{"compound": "CuAsSe2", "space_group": "Pnma", "system": "neutral Cu interstitial, 32-atom cell", "method": "DFT-LDA", "calculated occupied-unoccupied gap [eV]": 0.000}
{"compound": "rhombohedral BaS2Tl2", "space_group": "R-3m", "system": "In substituting for Tl (InTl), site fraction 1/14", "method": "HSE06 hybrid DFT", "calculated largest energy gap near the Fermi level [eV]": 2.119, "calculated occupied-unoccupied gap [eV]": 2.119}
{"compound": "Ta4Se3S5", "space_group": "Cm", "method": "rVV10", "formation energy per atom [eV atom⁻¹]": -1.0}
{"compound": "chalcopyrite magnesium silicon arsenide", "space_group": "I-42d", "system": "Ru substituting for Mg (RuMg), site fraction 1/10", "method": "r2SCAN meta-GGA", "lattice parameter along the a axis [Å]": 5.889, "unit cell dimension c [Å]": 10.68, "⟨d⟩ from the doped site to its 4 NNs [Å]": 2.446, "volumetric strain based on volume per atom [%]": -0.961}
{"compound": "tetragonal Co4Mn3Pt", "space_group": "P-4m2", "system": "Ru substituting for Co (RuCo) (site 2 of 3), site fraction 1/16", "method": "DFT (PBEsol)", "remark": "doubtful", "density of states N(E) averaged over approximately E_F ± 0.4 eV [states/eV per atom]": 1.125, "spin polarisation near the Fermi level [%]": -27.73, "total spin magnetic moment of the cell [Bohr magnetons]": 8.738, "maximum spin magnetic moment on a single atom [Bohr magnetons]": 2.895}
{"compound": "MnIn2SnO6", "space_group": "R3", "system": "neutral Mn vacancy, 40-atom cell", "method": "HSE06 hybrid DFT", "density of states N(E) averaged over approximately E_F ± 0.4 eV [states/eV per atom]": 0.094, "spin polarisation near the Fermi level [%]": 99.71, "total spin magnetic moment of the cell [Bohr magnetons]": 13, "maximum spin magnetic moment on a single atom [Bohr magnetons]": 3.944}
{"compound": "monoclinic Br4FrNbO", "space_group": "C2", "system": "neutral Br vacancy (VBr) (site 1 of 2), 35 atoms/cell", "method": "r2SCAN meta-GGA", "remark": "doubtful: the result may have an error that comes from the set-up or the analysis", "maximum spin magnetic moment on a single atom [Bohr magnetons]": 0.363}
{"compound": "tetragonal sodium lutetium sulfide", "space_group": "I4_1/amd", "method": "PET-OMAD-S+D3(BJ) (machine-learned potential)", "mean atomic volume [Å^3/atom]": 20, "measured": "NaLuS2 (R-3m): volume = 21.69 Å³/atom (300 K, diffraction)"}
{"compound": "rhombohedral B4Ni", "space_group": "R-3m", "system": "(11-20)-oriented surface, film thickness 10.1 Å", "method": "DFT-LDA", "work function φ [eV]": 5.4}
{"compound": "orthorhombic BiCSbY4", "space_group": "Cmcm", "method": "HSE06 hybrid DFT", "formation energy per atom [eV atom⁻¹]": -0.9}
{"compound": "AgSnSb", "space_group": "F-43m", "method": "DFT (PBEsol)", "v_L (polycrystal) [km s⁻¹]": 3.099, "isotropic aggregate V_S [km s⁻¹]": 0.767, "Debye temperature (elastic) [K]": 88.66}
{"compound": "cubic GePtRh", "space_group": "F-43m", "system": "(1 1 0)-oriented surface, film thickness 10.1 Å", "method": "DFT-LDA", "density of states N(E) averaged over approximately E_F ± 0.2 eV [states/eV per atom]": 0.481}
{"compound": "A-site-ordered perovskite CaCu3Mn4O12", "method": "HSE06 hybrid DFT", "remark": "doubtful", "calculated largest energy gap near the Fermi level [eV]": 1.229, "calculated occupied-unoccupied gap [eV]": 1.229, "maximum spin magnetic moment on a single atom [Bohr magnetons]": 2.906}
{"compound": "tetragonal In5RuY", "space_group": "P4/mmm", "system": "neutral Y interstitial (Y_i), 28 atoms/cell", "method": "r2SCAN meta-GGA", "density of states N(E) averaged over approximately E_F ± 0.4 eV [states/eV per atom]": 0.379}
{"compound": "CrCs2F6", "system": "slab model of the (110) surface, ca. 13 Å thick, outermost fluorine exchanged for hydrogen", "method": "PBEsol+DMFT", "highest long-lived on-site d-electron moment in the paramagnetic (PM) phase [Bohr magnetons]": 2.889, "maximum instantaneous local moment of a d shell [Bohr magnetons]": 3.013}
{"compound": "cubic perovskite cesium strontium fluoride", "system": "O substituting for F (OF), site fraction 1/21", "method": "r2SCAN meta-GGA", "remark": "doubtful", "calculated largest energy gap near the Fermi level [eV]": 3.434}
{"compound": "triclinic Ba2BiOPZn2", "space_group": "P1", "method": "B3LYP", "calculated bandgap [eV]": 1.2}
{"compound": "tetragonal AgAl2Cu2", "space_group": "P4/mbm", "method": "PET-MAD-S 1.6 (machine-learned potential)", "wavenumber of the lowest-lying optical phonon at the Brillouin zone centre (negative if imaginary) [1/cm]": 47.52}
{"compound": "orthorhombic calcium orthostannate", "space_group": "Pbam", "system": "Y substituting for Sn (YSn), site fraction 1/4", "method": "DFT (PBEsol)", "total spin magnetic moment of the cell [Bohr magnetons]": 1, "maximum spin magnetic moment on a single atom [Bohr magnetons]": 0.263}
{"compound": "tetragonal Co2Fe9Mn", "space_group": "P4/mmm", "system": "neutral Fe vacancy (VFe) (site 1 of 4), 24-atom supercell, elemental reference states", "method": "DFT (PBEsol)", "E_form [eV]": 2.0}
{"compound": "hexagonal Co7Rh3", "space_group": "P-6m2", "system": "Ru substituting for Co (RuCo) (site 2 of 4), 14.3% Ru doping", "method": "HSE03", "density of states N(E) averaged over approximately E_F ± 0.4 eV [states/eV per atom]": 0.452, "spin polarisation near the Fermi level [%]": -23.93, "total spin magnetic moment of the cell [Bohr magnetons]": 15.86, "maximum spin magnetic moment on a single atom [Bohr magnetons]": 2.343}
{"compound": "HfTi2SiO8", "space_group": "Cmm2", "system": "(100) surface, 9.6 Å film", "method": "rMS-RPBEl", "remark": "doubtful: it includes the strain energy of another functional's geometry", "specific surface energy [J/m2]": 0.7}
{"compound": "rhombohedral Co3Fe3Mn", "space_group": "R3m", "system": "(11-20)-oriented surface, film thickness 3.7 Å", "method": "DFT (PBEsol)", "remark": "doubtful", "specific surface energy [J/m2]": 3.0}
{"compound": "hexagonal AlBIr3Y", "space_group": "P6_3/mmc", "method": "r2SCAN meta-GGA", "mean atomic volume [Å^3/atom]": 15}
{"compound": "Mg2NiAg", "space_group": "P4/mmm", "system": "neutral Ni vacancy, 32-atom cell", "method": "DFT (PBEsol)", "density of states N(E) averaged over approximately E_F ± 0.4 eV [states/eV per atom]": 0.408}
{"compound": "LaBiO4", "space_group": "C2/c", "system": "(001) surface, 4.1 Å film", "method": "r2SCAN meta-GGA", "ionization energy [eV]": 6.1}
{"compound": "monoclinic C2TiZr2", "space_group": "C2/m", "system": "(0 1 0)-oriented surface, film thickness 4.7 Å", "method": "PET-OMat-S (machine-learned potential)", "specific surface energy [J/m2]": 1.6}
{"compound": "monoclinic Cd5S7Zn2", "space_group": "Cm", "system": "neutral Zn vacancy (VZn) (site 2 of 2), 28-atom supercell, elemental reference states", "method": "DFT-LDA", "remark": "doubtful: it includes the strain energy of another functional's geometry", "E_form [eV]": 4.3}
{"compound": "rutile germanium dioxide", "system": "(1 0 0)-oriented surface, film thickness 11.1 Å", "method": "DFT-LDA", "electron affinity (EA) [eV]": 6.5}
{"compound": "trigonal Ni7Ti5", "space_group": "P-3m1", "system": "(10-10)-oriented surface, film thickness 8.2 Å", "method": "DFT (PBEsol)", "specific surface energy [J/m2]": 2.4}
{"compound": "tetragonal FeGe2Nb", "space_group": "P4/nmm", "system": "(1 0 0)-oriented surface, film thickness 5.4 Å", "method": "r2SCAN meta-GGA", "remark": "doubtful", "work function φ [eV]": 4.4}
{"compound": "rhombohedral Cu2MgPtSc4", "space_group": "R-3m", "method": "DFT (PBEsol)", "K_0 [GPa]": 89}